| Crystal | Space group | System | Functional | Remark | Result | measured |
|---|---|---|---|---|---|---|
| Fe2PtNi intermetallic | #25 | -1% biaxial strain parallel to (010) | CHGNet 0.3.0 (machine-learned potential) | - | V/N 12.4 Å^3/atom | - |
| Sc2Ge2Te5 | P-3m1 | +1% uniaxial strain along [1-100] | PBEsol0 | - | theoretical electronic band gap 1.66 eV | - |
| lithium zinc cadmium phosphide Li2ZnCdP2 | #115 | uniaxial strain ε = -2% along [100] | HSE06@PBE | - | theoretical electronic band gap 1.71 eV | - |
| β-cobalt | - | - | r2SCAN | - | net spin moment 1.82 Bohr magnetons per atom | saturation moment per atom 1.745 μB (cubic, 0 K, absolute saturation) |
| ordered CuCl0.5Br0.5 | #156 | - | GFN1-xTB (tight binding) | - | electron band mass 0.38 m0 | - |
| Hf4S2Se8Ti | #156 | - | PBE+D3(BJ) | - | near-Fermi-level density of states (DOS, window half-width ≈ 0.4 eV) 0.162 states/eV per atom | - |
| diniobium carbide (Nb2C) | #164 | -0.5% biaxial strain parallel to (0001) | r2SCAN | - | V/N 14.0 Å^3/atom | - |
| hafnium nickel silicide HfNi2Si2 | #139 | -0.8% biaxial strain parallel to (001) | PET-OMat-S (machine-learned potential) | - | V/N 13.4 Å^3/atom | - |
| tantalum zirconium nitride TaZr2N3 | #139 | - | PET-OMat-S (machine-learned potential) | - | formation enthalpy -1.51 eV atom⁻¹ | - |
| Li18Si3Ge5 | P3m1 | - | r2SCAN | - | near-Fermi-level density of states (DOS, window half-width ≈ 0.4 eV) 0.195 states/eV per atom | - |
| zinc-blende GaN | F-43m | - | LDA | without LO-TO splitting | highest Γ-point phonon frequency 553 cm⁻¹ | highest zone-centre phonon 552 cm⁻¹ |
| Sc6InN7 | R-3m | - | PET-MAD-S 1.6 (machine-learned potential) | - | formation enthalpy -1.90 eV atom⁻¹ | - |
| ordered WS1.5Se0.5 | #156 | - | rev-vdW-DF2 | - | theoretical electronic band gap 0.92 eV | - |
| cubic lead titanate | - | - | GW (G₀W₀@PBE) | - | theoretical electronic band gap 2.83 eV | - |
| manganese diboride (MnB2) | #191 | under 15 GPa pressure | PET-OMat-S (machine-learned potential) | - | V/N 7.0 Å^3/atom | MnB2 (P6/mmm) at ambient pressure: volume 7.93 Å³/atom (diffraction) |
| hcp titanium | - | - | LDA | - | V/N 16.1 Å^3/atom | volume 17.66 Å³/atom (diffraction) |